[DFT-r2SCAN] Ba4Au2BiSb (space group P4/mmm): high-frequency dielectric constant ε∞ (r2SCAN) = 16.38
[DFT-r2SCAN] NbVO5 (space group Cm): high-frequency dielectric constant ε∞ (r2SCAN) = 5.87
[DFT-r2SCAN] Ba2ZnMoO6 (space group R-3m): high-frequency dielectric constant ε∞ (r2SCAN) = 4.89
[DFT-r2SCAN] LiLuO2 (space group Pnma): high-frequency dielectric constant ε∞ (r2SCAN) = 3.60
[DFT-r2SCAN] YAlB2O6 (space group C2/c): high-frequency dielectric constant ε∞ (r2SCAN) = 3.37
[DFT-r2SCAN] titanium(IV) oxide (space group Pnma): high-frequency dielectric constant ε∞ (r2SCAN) = 4.02; vs observed: TiO2 (rutile, P42/mnm): electronic permittivity = 7.37 (weighted mean over directions)
[DFT-r2SCAN] thallium gallium selenide (space group Cc): high-frequency dielectric constant ε∞ (r2SCAN) = 7.46; vs observed: TlGaSe2 (C2/c): electronic permittivity = 7.84 (in the basal plane, 300 K, Wemple-DiDomenico fit to the visible and near-infrared index)
[DFT-r2SCAN] calcium orthosilicate (space group P-42m): high-frequency dielectric constant ε∞ (r2SCAN) = 2.65
[DFT-r2SCAN] ZnGa2GeP4 (space group I-4): high-frequency dielectric constant ε∞ (r2SCAN) = 9.99
[DFT-r2SCAN] NaSrSb (space group P-62m): high-frequency dielectric constant ε∞ (r2SCAN) = 7.91
[DFT-r2SCAN] HP-bismuth sesquioxide (space group P31c): high-frequency dielectric constant ε∞ (r2SCAN) = 6.38
[DFT-r2SCAN] BaHfSe3 (space group Pnma): high-frequency dielectric constant ε∞ (r2SCAN) = 7.35
[DFT-r2SCAN] sodium metaniobate (space group Pna21): high-frequency dielectric constant ε∞ (r2SCAN) = 5.01
[DFT-r2SCAN] AlGeSe (space group R-3m): high-frequency dielectric constant ε∞ (r2SCAN) = 7.56
[DFT-r2SCAN] Cd3Pt(OH)6F2 (space group C2/m): high-frequency dielectric constant ε∞ (r2SCAN) = 2.79
[DFT-r2SCAN] yttrium(III) phosphate (space group P21/c): high-frequency dielectric constant ε∞ (r2SCAN) = 3.28
[DFT-r2SCAN] aluminium orthophosphate (space group I-43m): high-frequency dielectric constant ε∞ (r2SCAN) = 1.76; vs observed: AlPO4 (P3221): electronic permittivity = 2.35 (along c, optical value quoted from Weber's handbook)
[DFT-r2SCAN] zinc aluminum selenide (space group P-42c): high-frequency dielectric constant ε∞ (r2SCAN) = 4.44
[DFT-r2SCAN] gallium sesquioxide (space group C2/m): high-frequency dielectric constant ε∞ (r2SCAN) = 3.18; vs observed: Ga2O3 (β, C2/m): electronic permittivity = 3.6
[DFT-r2SCAN] tricalcium dinitride (space group Pnma): high-frequency dielectric constant ε∞ (r2SCAN) = 6.14
[DFT-r2SCAN] calcium metaborate(II): high-frequency dielectric constant ε∞ (r2SCAN) = 2.76
[DFT-r2SCAN] scandium(III) fluoride (space group P6/mmm): high-frequency dielectric constant ε∞ (r2SCAN) = 2.01
[DFT-r2SCAN] bismuth orthoniobate (space group Cc): high-frequency dielectric constant ε∞ (r2SCAN) = 4.31
[DFT-r2SCAN] MgAl2O4 (space group R3m): high-frequency dielectric constant ε∞ (r2SCAN) = 3.00; vs observed: MgAl2O4 (Fd-3m): electronic permittivity = 2.77 (300 K, infrared reflectance)